compound	space group	lab value	functional	remark	result
EuWO₄ (europium(II) tungstate)	I4₁/a, no. 88	a = 5.411, c = 11.936 Å (scheelite type)	r2SCAN+D3	D3 may have made this false	lattice constant a 5.358 Å; lattice constant c 11.662 Å
Gd(NO₃)(OH)₂	P2₁, no. 4	-	vdW-DF-cx	-	lattice constant a 6.300 Å; lattice constant b 3.708 Å; lattice constant c 7.734 Å; cell angle β 96.23 degrees
Na2B8O13	P21/c	-	LDA	-	lattice constant a 8.246 Å; lattice constant b 17.544 Å; lattice constant c 6.407 Å; cell angle β 100.13 degrees
orthorhombic lithium gallium sulfide	-	a = 6.513, b = 7.863, c = 6.218 Å (diffraction, on the paper's own axes)	PBEsol	-	lattice constant a 6.507 Å; lattice constant b 7.837 Å; lattice constant c 6.216 Å
EuGa₂Se₄	Fddd, no. 70	a = 12.736, b = 21.336, c = 21.579 Å (diffraction, on the paper's own axes)	vdW-DF2	-	lattice constant a 13.334 Å; lattice constant b 22.112 Å; lattice constant c 22.219 Å
TiCl4	P21/c	-	PBEsol	-	lattice constant a 10.131 Å; lattice constant b 6.773 Å; lattice constant c 10.142 Å; cell angle β 102.45 degrees
zircon-type ytterbium vanadate	-	a = 7.02, c = 6.23 Å (ZrSiO4 type)	r2SCAN0	-	lattice constant a 7.009 Å; lattice constant c 6.206 Å
Cs₂Sb	Pnma, no. 62	a = 15.985, b = 6.319, c = 10.995 Å (diffraction, on the paper's own axes)	r2SCAN+rVV10	-	lattice constant a 16.051 Å; lattice constant b 6.346 Å; lattice constant c 11.129 Å